crystal, space group, case, functional, remark, result, measured
(112̄0) wurtzite aluminium antimonide surface, -, 8.7 Å film, DFT (PBEsol), -, calculated band gap 1.29 eV, bulk AlSb (F-43m): band gap 1.65 eV (indirect)
(100) ZrNiSi₂ surface, "Pmn2₁, no. 31", 5.8 Å film, DFT (LDA), -, work function 4.18 eV, -
ScInSiGeO7, P1, -, DFT (r2SCAN), -, calculated band gap 3.75 eV, -
W₂Se₃S, "Cm, no. 8", "ultrathin sheet, 1 layer", HSE06@PBE, -, ionization potential 5.29 eV, -
orthorhombic germanium(II) selenide, -, "ultrathin sheet, 2 layers", hybrid DFT (HSE06), -, calculated band gap 1.49 eV, "GeSe (Pnma): band gap 1.26 eV (nanostructure, 4 layers, diffuse reflectance)"
IrCoNiAl₃, "P4mm, no. 99", "neutral cobalt vacancy (VCo), 24-atom cell, from the pure elements", DFT (PBEsol), -, formation energy 1.14 eV, -
rutile-type osmium(IV) oxide, -, "bismuth atom occupying an osmium lattice site (BiOs), 1 in 8", PET-MAD-S 1.6 (machine-learned potential), -, substitution energy 0.67 eV, -
In₂GaAs₂Sb, "Imm2, no. 44", -, PET-MAD-S 1.6 (machine-learned potential), -, formation energy -0.33 eV per atom, -
Mo2Ta2S7Se, P3m1, -, DFT (LDA), doubtful, density of states within about 0.4 eV of the Fermi level 0.340 states/eV per atom, -
Cd2SeTe, R3m, "S substituting for Se, 1 in 7", DFT (r2SCAN), -, lattice constant a 4.476 Å; lattice constant c 21.93 Å; mean distance from the doped site to its 4 nearest neighbours 2.599 Å; change in volume per atom -0.861 %, -
Ga2AlAs3, Imm2, "(100) surface, 4.0 Å film", PET-OMat-S (machine-learned potential), -, surface energy 0.49 J/m², -
Fe₅Co₃, "Im3̄m, no. 229", -, DFT (PBEsol), -, spin polarisation near the Fermi level -39.84 %; largest spin moment on one atom 2.645 μB, -
Cu₂ScGaO₄, "P3̄m1, no. 164", "titanium atom occupying a gallium lattice site (TiGa), 1 in 4", vdW-DF-cx, "doubtful: the moment doesn't fit the electron count, so bands are partly filled on this k-mesh", calculated widest gap near the Fermi level 1.106 eV; calculated gap between filled and empty levels 0.000 eV, -
SnGeO4, P2/c, "N substituting for O (next to 1 Ge and 2 Sn), 1 in 16", DFT (LDA), -, calculated widest gap near the Fermi level 1.095 eV; calculated gap between filled and empty levels 1.095 eV, -
In₂CuIrSn₂, "R3̄m, no. 166", -, MACE-MPA-0 (machine-learned potential), -, volume 22.3 Å³ per atom, -
(101̄0) barium dichloride surface, "P6̄2m, no. 189", 13.9 Å film, DFT (PBEsol), -, electron affinity 2.24 eV, -